First-principles data

- W$_{2}$Nb$_{3}$TaC$_{3}$ [No. 156]: DFT (r2SCAN) length of lattice vector a 3.106 Å, lattice parameter c 14.50 Å, density 11.84 g cm⁻³, average nearest-neighbour interatomic distance 2.160 Å
- wurtzite ZnSe [P63mc], -4.5% biaxial strain in the (10-10) plane: DFT (r2SCAN) average volume per atom 21.6 Å3/atom [experiment: unstrained ZnSe (P63mc): volume 22.39 Å³/atom (diffraction)]
- Zn$_{2}$TiHf [No. 99]: PET-MAD-S 1.6 (machine-learned potential) bulk modulus K 95 GPa
- Ga2PbBr6 [R3]: r2SCAN+D3(BJ) formation energy per atom -1.12 eV per atom
- A15 AuV$_{3}$ [No. 223]: DFT (r2SCAN) average volume per atom 14.2 Å3/atom [experiment: AuV3 (Pm-3m): volume 15.57 Å³/atom (diffraction)]
- Mg$_{3}$Hg$_{3}$Se$_{5}$Te [No. 156]: MACE-MPA-0 (machine-learned potential) shear modulus (VRH average) 14.25 GPa, E$_{Hill}$ 38.10 GPa, C$_{11}$ 59.01 GPa, C$_{12}$ 33.36 GPa, C$_{13}$ 25.34 GPa, C$_{33}$ 64.07 GPa
- SiCO4 [P1]: DFT (LDA) (remark: doubtful: it includes the strain energy of another functional's geometry) formation energy per atom -2.07 eV per atom
- CdCaK$_{2}$Sb$_{2}$ [No. 115]: r2SCAN+rVV10+SOC formation energy per atom -0.78 eV per atom
- Cu$_{2}$CaSe$_{2}$ [No. 164]: GAM lowest zone-center optical phonon frequency (negative if imaginary) 27.80 cm^-1
- ZrBi$_{2}$SrO$_{6}$ [No. 146], at 6 gigapascals: SevenNet-0 (machine-learned potential) average volume per atom 15.2 Å3/atom
- InAl2As2Bi [P3m1], on the lattice of InAl2As2Sb: QSGW calculated E$_{g}$^dir 0.893 eV
- Pd$_{2}$W [No. 71]: RPA@PBEsol (remark: doubtful: it includes the strain energy of another functional's geometry) formation energy per atom -0.10 eV per atom
- Ni$_{2}$Pt$_{7}$ [No. 162], at 2.5 gigapascals: DFT-PBEsol average volume per atom 14.1 Å3/atom
- AlSc$_{2}$F$_{9}$ [No. 164]: DFT-PBEsol static ε$_{r}$ 6.9
- Cd$_{3}$MgS$_{4}$ [No. 156], uniaxially strained by +3% along [0001]: DFT (r2SCAN) ⟨ε$_{⊥}$⟩ -0.941 %
- HgCN$_{2}$ [No. 14], uniaxially strained by -2.4% along [001]: hybrid DFT (HSE06) calculated E$_{g}$^dir 3.367 eV
- elpasolite AlLiK$_{2}$H$_{6}$, -0.8% equibiaxial strain in (001): r2SCAN+D3(BJ)-ATM (remark: without LO-TO splitting) maximum zone-center phonon frequency (no LO-TO splitting) 1546 cm^-1
- Ta2MoCO2 [Pm, #6], at the lattice parameters of Ta2MoCN2: PBEsol+DMFT highest long-lived on-site d-electron moment in the paramagnetic (PM) phase 0.463 μB, maximum equal-time d-shell moment 1.762 μB, quasiparticle mass renormalisation 1.340
- BAl$_{3}$P$_{2}$As$_{2}$ [No. 25]: DFT-PBEsol (remark: doubtful) static ε$_{r}$ 11.8
- Zn$_{5}$PdNi [No. 123]: hybrid DFT (HSE06) DOS within ~0.2 eV of E$_{F}$ 0.320 states/eV per atom
- CrFeSe2 [P-4m2]: rVV10 (remark: not the ground state) lowest zone-center optical phonon frequency (negative if imaginary) 101.8 cm^-1
- MgCdHg2S4 [Pm]: DFT (r2SCAN) formation energy per atom -0.73 eV per atom
- MoPdNi2Ge2 [P4mm]: SevenNet-l3i5 (machine-learned potential) lowest zone-center optical phonon frequency (negative if imaginary) 79.94 cm^-1
- AlCuPt$_{2}$ [No. 225]: DFT-PBEsol average volume per atom 13.6 Å3/atom